At the r2SCAN+rVV10 level, wurtzite magnesium selenide shows a pressure dependence ∂νi/∂P of the highest-frequency vibration of 7.2 cm-1/GPa, a −∂ln ν/∂ln V for the topmost phonon mode of 1.22, a minimum mode Grüneisen parameter for frequencies at or above 50 cm-1 of -1.6 and a volumetric elastic modulus of 51 GPa. As measured, MgSe (Fm-3m) has a bulk modulus of 62.8 GPa (powder, energy-dispersive X-ray diffraction under pressure).
According to r2SCAN+rVV10, cesium hexachlorocerate(IV) (space group P-3m1) (at 300 K) has a phonon frequency at 50% of cumulative κ_lat (grain size 100 nm) of 35 cm⁻¹ and a phonon frequency at 90% of cumulative κ_lat (grain size 100 nm) of 248 cm⁻¹.
At the r²SCAN level, CuMg(SeO4)2 (space group P2_1/c) (at 300 K) shows a phonon frequency at 50% of cumulative κ_lat (grain size 100 nm) of 66 cm⁻¹ and a phonon frequency at 90% of cumulative κ_lat (grain size 100 nm) of 211 cm⁻¹.
According to r²SCAN, HfTi2N3 (space group Immm) has a dNN(Ti–N) of 2.12 angstrom and a dNN(Hf–N) of 2.17 angstrom.
According to r2SCAN+rVV10, Mg2Ga2Se4S (space group P-3m1) has a Mg RMS displacement per axis at 0 K of 0.061 angstrom, a Ga RMS displacement per axis at 0 K of 0.044 angstrom, a Se RMS displacement per axis at 0 K of 0.044 angstrom and a S RMS displacement per axis at 0 K of 0.054 angstrom.
At the r2SCAN+rVV10 level, K2LaBiTe4 (space group P2/m) shows a K phonon band center of 109 cm⁻¹, a La phonon band center of 99 cm⁻¹, a Bi phonon band center of 64 cm⁻¹ and a Te phonon band center of 87 cm⁻¹.
According to r²SCAN, double perovskite Cs2NaScF6 (remark: The zero-point shift is larger than 1.5 eV, far beyond any that we have tested, so it's doubtful) has a one-dimensional root-mean-square displacement of cesium at 0 K of 4.3 pm and a one-dimensional root-mean-square displacement of cesium at 300 K of 11.3 pm.
At the r2SCAN and r2SCAN+rVV10 level, AgGaTeS (space group Cc) shows a static dielectric constant ε0 of 10.8.
At the r²SCAN level, rubidium hexatitanate (space group C2/m) (at 600 K) shows a median mean free path of heat carriers of 7.2 nm, a κ-weighted median phonon speed of 3.2 km s⁻¹ and a median relaxation time τ of the heat carriers of 2.5 ps.
According to r2SCAN+rVV10 and r2SCAN, BaSrMgAs2 (space group Cmc2_1) has a maximum longitudinal piezoelectric coefficient e33* of 0.39 C/m2, a largest longitudinal piezoelectric modulus d of 10.5 pC/N, a maximum shear piezoelectric response d_shear of 21.3 pC/N, an absolute value of the hydrostatic piezoelectric modulus dh of 1.9 pC/N, a longitudinal piezoelectric g constant maximised over direction of 75.5 mV m/N and a maximum piezoelectric coupling k² for the thickness mode of 1.9 %.
At the r2SCAN+SOC level, electron carriers in 1T-platinum diselenide (remark: The undoped crystal's own electrons and holes change the coefficient by 10 μV/K or more up to 10²⁰ per cm³ at 300 K, up to 10²⁰ at 600 K and up to 10²¹ at 900 K, and the second set's often at heavier doping and lower temperature too. Those values hang on the overlap, and on giving electrons and holes the same relaxation time. r2SCAN can close a real gap. HSE06 gives these bands no gap) shows a Seebeck coefficient (1e+18 cm⁻³ doping, 300 K) of -56 μV K⁻¹, a Seebeck coefficient (1e+19 cm⁻³ doping, 300 K) of -59 μV K⁻¹, a Seebeck coefficient (1e+20 cm⁻³ doping, 300 K) of -80 μV K⁻¹ and a Seebeck coefficient (1e+21 cm⁻³ doping, 300 K) of -82 μV K⁻¹.
At the HSE06 level, Pt 4f7/2 core electrons in Ca2Pt2Al (space group C2/c) shows a binding energy below the Fermi energy of 70.58 eV.